Computed values

lanthanum rhodium oxide (LaRh2O6) in P-31m, trigonal | r2SCAN meta-GGA | net magnetic moment 0.3 μB per atom
mercury phosphide (HgP2) in Pna2_1, orthorhombic, (100) surface, 19.6 Å thick film | HISS | electron affinity 3.2 eV
ZnGaAlSe3Te in P1 | DD-PBE0+SOC | calculated widest gap near the Fermi level 2.468 eV | calculated gap between filled and empty levels 2.468 eV
tin germanide (SnGe2) in I4_1/amd, tetragonal, (001) surface, film thickness: 18.0 Å, termination: H | r²SCAN+D3(BJ)+SOC | electron affinity 4.3 eV
L10 VIr in P4/mmm, Mg substituting for V, 1 in 16 | r2SCAN meta-GGA | density of states within about 0.4 eV of the Fermi level 0.994 states/eV per atom
hafnium gallium nitride (Hf2GaN) in R3m, rhombohedral, neutral gallium-on-hafnium antisite defect (Ga_Hf) (site 1 of 2), cell size N_atoms = 28 | HSE06 hybrid DFT | density of states within about 0.4 eV of the Fermi level 0.280 states/eV per atom
cesium potassium mercury antimonide (Cs2K2HgSb2) in R-3m, rhombohedral | r²SCAN+SOC | calculated band gap 1.0 eV
barium zirconium iron oxide (Ba3ZrFe2O9) in P-3m1, trigonal, calcium atom occupying a barium lattice site (Ca_Ba) (site 2 of 2), on 1 of 9 sublattice sites | r2SCAN meta-GGA (remark: doubtful: the cells may differ in a second way, such as a distortion that only some of them made, so their differences needn't come from the stated change) | largest spin moment on one atom 3.784 μB
Y-Cu-Ga-Al compound Y3CuGa2Al3 in P-62m, hexagonal, (10-10) surface, 17.9 Å thick film | MACE-MPA-0 (machine-learned potential) | surface energy 1.2 J/m²
Mn-Sn compound MnSn in P6/mmm, hexagonal, (10-10) surface, 16.9 Å thick film | DFT (PBEsol) | surface energy 1.5 J/m²
YPdAuAg in I-4m2 | MS1 | density of states within about 0.2 eV of the Fermi level 0.473 states/eV per atom | mean Fermi velocity 4.897 10⁵ m/s
La4SbSe2S in Imma | PET-OMat-S (machine-learned potential) (remark: without LO-TO splitting) | highest zone-center phonon frequency 211 cm⁻¹
vanadium aluminum nitride (V3AlN) in Cmcm, orthorhombic | AM05 | calculated band gap 0.0 eV
Pd-Ag compound Pd4Ag3, (101)-oriented slab, film thickness ~8 Å, {771}-oriented with respect to the parent cubic axes, Au in place of the outermost Ag | r2SCAN meta-GGA | density of states within about 0.2 eV of the Fermi level 0.839 states/eV per atom
cesium strontium manganese bromide (Cs2SrMnBr6) in P-3m1, trigonal, neutral bromine monovacancy (V_Br), cell size N_atoms = 30 | DD-r²SCANH | calculated widest gap near the Fermi level 4.594 eV | net spin moment of the cell 16 μB | largest spin moment on one atom 4.757 μB
SrMgZn, (001) film, about 8 Å thick (on the ordered crystal's own axes), with Ba for the outermost Sr | LDA+U | density of states within about 0.2 eV of the Fermi level 0.820 states/eV per atom
Co-Ni-Al compound CoNi4Al3 in Cmmm, orthorhombic | DFT-LDA (remark: doubtful: it includes the strain energy of another functional's geometry) | energy of mixing from Co5Al3 and Ni5Al3 in the Cmmm structure 18.26 meV/atom
Cu2GeSeTe2 in Imm2, orthorhombic, (100) surface, 8.5 Å thick film | SCAN+rVV10 (remark: doubtful) | work function 5.1 eV
rock-salt niobium(IV) carbide, cadmium atom occupying a niobium lattice site (Cd_Nb), on 1 of 16 sublattice sites | r2SCAN meta-GGA | density of states within about 0.4 eV of the Fermi level 0.361 states/eV per atom
La-Rh-Bi compound La5Rh2Bi in Fmmm, orthorhombic | MS-B86bl | calculated gap between filled and empty levels 0.000 eV
Ni3V2O8 in Cmce, Sb substituting for Ni (site 1 of 2), 1 in 6 | DFT (PBEsol) | calculated widest gap near the Fermi level 0.308 eV | calculated gap between filled and empty levels 0.000 eV [expt.: undoped Ni3V2O8 (Kagome staircase, Cmce): band gap = 2.29 eV (single crystal, 300 K, optical absorption)]
indium lead manganese chloride (In2PbMnCl6) in R-3, rhombohedral, neutral indium monovacancy (V_In), 30-site supercell, all Δμ = 0 relative to the elemental phases | r2SCAN meta-GGA | formation energy 1.7 eV
GeSiC in Cm, (010) surface, 6.6 Å film | DFT (PBEsol) | work function 4.5 eV
Y-Zn-Ga compound Y3ZnGa2 in P-3m1, trigonal | PET-MAD-S 1.6 (machine-learned potential) | shear modulus (Hill average) 29.97 GPa | Young's modulus (Hill average) 77.38 GPa | elastic constant C11 110.2 GPa | elastic constant C12 41.22 GPa | elastic constant C13 35.30 GPa | elastic constant C33 111.7 GPa
magnesium cobalt bismuth oxide (MgCo2BiO6) in R3, rhombohedral | DFT (PBEsol) | density of states within about 0.4 eV of the Fermi level 0.432 states/eV per atom
WO3 (tungstic oxide) in P-42_1m, tetragonal, bismuth atom occupying a tungsten lattice site (Bi_W), x_Bi = 25% | MGGAC (remark: doubtful) | net spin moment of the cell 0.037 μB | largest spin moment on one atom 0.004 μB
NiIn2 in Fddd | BEEF-vdW | density of states within about 0.4 eV of the Fermi level 0.450 states/eV per atom
Mn2Ga2Se5 in P-3m1, sheet, 2 layers | DFT-LDA (remark: not the ground state; doubtful) | spin polarisation near the Fermi level -4.93 %
BaCrO4 (barium chromate(VI)) in Cmcm, orthorhombic, (001) surface, 11.9 Å thick film | HSE06 hybrid DFT | calculated band gap 4.0 eV [expt.: bulk BaCrO4 (Pnma): optical gap = 2.63 eV (at an unstated temperature)]
BaSi2 in P6/mmm, Mg substituting for Si, 1 in 24 | PET-OMAD-S (machine-learned potential) | substitution energy -0.1 eV
PtHf2S3Se3, nanosheet | HISS+SOC | calculated widest gap near the Fermi level 1.893 eV | calculated gap between filled and empty levels 1.893 eV
delafossite copper(I) aluminate in R-3m, rhombohedral, (11-20) surface, 10.0 Å thick film | HSE06 hybrid DFT | mean distance to the nearest neighbour 1.835 Å | distance between the film's outermost nuclei 8.711 Å | shortest distance between two atoms 1.756 Å